Q: What does HSE06 give for Bi4Mg5Sr (P-3m1, #164)?
A: The calculated least direct gap is 0.67 eV.

Q: What does HSE06 give for cuprite Cu2O?
A: The calculated least direct gap is 2.03 eV.
As measured, it has a band gap of 2.0 eV (cuprite).

Q: What does HSE06 give for CuZn2GaTe4 (I-42m)?
A: The calculated least direct gap is 1.77 eV.

Task: estimate the HSE06 result for chalcopyrite SnZnP2 (I-42d, #122).
Answer: calculated least direct gap 1.68 eV and calculated band gap with spin-orbit coupling 1.65 eV
Experiment gives it a band gap of 1.66 eV (298 K, direct) and a band gap of 1.45 eV (298 K).

Task: estimate the HSE06 result for SrGd2O4 (Pnma).
Answer: calculated least direct gap 5.10 eV, density 7.28 g/cm³ and energy above competing phases 15 meV/atom

Q: What does HSEsol give for SnSr2 (Pnma, #62)?
A: The calculated least direct gap is 0.50 eV, the calculated band gap with spin-orbit coupling is 0.47 eV and the density is 4.40 g/cm³.
As measured, SnSr2 (Pnma) has a density of 4.29 g/cm³ (NiSiTi type, X-ray diffraction).

Task: estimate the r2SCAN+U result for MnSnO3 (R3c).
Answer: calculated least direct gap 1.30 eV

Q: What does HSE06 give for beta-ZrNBr?
A: The calculated least direct gap is 3.06 eV and the calculated band gap with spin-orbit coupling is 2.34 eV.

Q: What does HSE06 give for MoHgO4 (I41/a, #88)?
A: The calculated least direct gap is 3.18 eV.

Q: What does HSE06 give for GeSe (R-3m, #166)?
A: The calculated least direct gap is 0.40 eV.
As measured, GeSe (Pnma) has a smallest direct gap of 1.15 eV (single crystal, room-temperature absorption).

Task: estimate the HSE06 result for C13H9N5Cl2 (P-1).
Answer: calculated least direct gap 4.24 eV

Task: estimate the HSE06 result for Pd2CoRb2S4 (C2/m, #12).
Answer: calculated least direct gap 2.15 eV, density 4.24 g/cm³ and energy above competing phases 58 meV/atom

Q: What does r2SCAN+U give for Mo2Gd2O7 (I41/a, #88)?
A: The calculated least direct gap is 1.21 eV and the calculated band gap with spin-orbit coupling is 0.82 eV.

Task: estimate the HSE06 result for beta-ZrNCl.
Answer: calculated least direct gap 3.18 eV and calculated band gap with spin-orbit coupling 2.73 eV
When it is measured, the smallest direct gap is 3.4 eV (at an unstated temperature, by optical absorption) and the band gap is 2.5 eV.

Task: estimate the HSE06 result for PdBaS2 (Cmcm, #63).
Answer: calculated least direct gap 1.31 eV and calculated band gap with spin-orbit coupling 1.31 eV

Q: What does HSE06 give for AgIn2Te3I (Cm)?
A: The calculated least direct gap is 1.27 eV and the calculated band gap with spin-orbit coupling is 1.10 eV.

Task: estimate the HSE06 result for Sr2Hf3O8 (C2/m).
Answer: calculated least direct gap 6.15 eV, density 7.05 g/cm³ and energy above competing phases 46 meV/atom

Q: What does HSE06 give for MnSb2F12 (P-1)?
A: The calculated least direct gap is 4.31 eV and the calculated band gap with spin-orbit coupling is 4.32 eV.

Q: What does r2SCAN give for Al2Se3 (Cc, #9)?
A: The calculated least direct gap is 2.54 eV.
As measured, it has a band gap of 3.1 eV.

Q: What does HSE06 give for Ba3Te4O11 (P-1, #2)?
A: The calculated least direct gap is 4.43 eV.

Q: What does HSE06 give for Ga3Os (P42/mnm, #136)?
A: The calculated least direct gap is 1.48 eV and the calculated band gap with spin-orbit coupling is 1.14 eV.

Task: estimate the HSE06 result for anti-Ruddlesden–Popper Ca4As2O (I4/mmm, #139).
Answer: calculated least direct gap 2.20 eV

Q: What does HSE06 give for RuGd3O7 (Cmcm, #63)?
A: The calculated least direct gap is 2.34 eV.

Q: What does r2SCAN+U give for Pb2V3O9 (Cc)?
A: The calculated least direct gap is 1.52 eV.